At the r2SCAN+rVV10 level, antifluorite K₂S shows a formation energy from the elements of -1.27 eV/atom. As measured, it has a formation enthalpy of -380.6 kJ/mol (powder, 298.15 K, National Bureau of Standards selected value from evaluated thermochemical measurements).
At the r²SCAN level, FeTaB₃ [Cmcm] shows a formation energy from the elements of -0.53 eV/atom.
At the r²SCAN level, PrBO3 [Pnma] shows a formation energy from the elements of -3.28 eV/atom.
At the r2SCAN+rVV10 level, Ba3ZnO4 [R-3c] shows a formation energy from the elements of -2.57 eV/atom.
At the r²SCAN level, LaNi2Si2 [C2/c] shows a formation energy from the elements of -0.78 eV/atom.
According to HSE, InNa₅O₄ [Pmmn] has a formation energy from the elements of -1.41 eV/atom.
According to r²SCAN, AlMg₄Sc₃ [I4/mmm] has a formation energy from the elements of -0.05 eV/atom.
According to HSE, Ba3P2S8 [P-3m1] has a formation energy from the elements of -1.41 eV/atom.
According to r²SCAN, Hf₃MgN₄ [Pm3̄m] has a formation energy from the elements of -1.86 eV/atom.
At the r²SCAN level, TaLaN₃ [C2/m] shows a formation energy from the elements of -1.34 eV/atom.
At the r2SCAN+U level, WLuO₄ [P1̄] shows a formation energy from the elements of -2.86 eV/atom.
According to r²SCAN, VZnBiO₅ [P2₁/c] has a formation energy from the elements of -1.99 eV/atom.
At the r2SCAN+rVV10 level, La4GeTe3 [Pm-3m] shows a formation energy from the elements of -1.67 eV/atom.
At the PBE0 level, Ca2Ga6O11 [Pnnm] shows a formation energy from the elements of -2.21 eV/atom.
According to r²SCAN, GeSiO4 [I-4] has a formation energy from the elements of -2.35 eV/atom.
At the r²SCAN level, Ca₇Ge₃N₂ [Cmmm] shows a formation energy from the elements of -0.86 eV/atom.
According to HSE, Y3SbO7 [Cmcm] has a formation energy from the elements of -3.08 eV/atom.
At the r2SCAN+rVV10 level, Fe₁₃Ge₂ [P1̄] shows a formation energy from the elements of -0.06 eV/atom.
According to r²SCAN, V₅S₄ [I4/m] has a formation energy from the elements of -1.08 eV/atom.
According to r²SCAN, Rh₆MgP₄ [P6̄m2] has a formation energy from the elements of -0.81 eV/atom.
At the r2SCAN+U level, Sr3Fe3NbSi2O14 [P321] shows a formation energy from the elements of -2.79 eV/atom.
According to r²SCAN, CsNbN2 [Fd-3m] has a formation energy from the elements of -1.00 eV/atom.
At the r²SCAN level, Mg3MoO6 [R3] shows a formation energy from the elements of -2.64 eV/atom.
At the r²SCAN level, WRh3 [P63/mmc] shows a formation energy from the elements of -0.28 eV/atom.
At the r²SCAN level, La3RhSn [Pnma] shows a formation energy from the elements of -0.73 eV/atom.
At the r2SCANh level, Ga₇InO₁₂ [P1̄] shows a formation energy from the elements of -2.07 eV/atom.
At the PBE0 level, Rb2TeO3 [C2/m] shows a formation energy from the elements of -1.47 eV/atom.
At the r²SCAN level, Ce4MgN5 [I4/m] shows a formation energy from the elements of -1.48 eV/atom.
According to r2SCAN+rVV10, Hf₃LiS₆ [P3̄m1] has a formation energy from the elements of -1.77 eV/atom.
According to r²SCAN, Sc3RhC4 [C2/m] has a formation energy from the elements of -0.62 eV/atom.
At the r2SCAN+rVV10 level, Sb2SeCl [R-3m] shows a formation energy from the elements of -0.43 eV/atom.
At the r2SCAN+rVV10 level, SnInS₃ [P3̄1m] shows a formation energy from the elements of -0.49 eV/atom.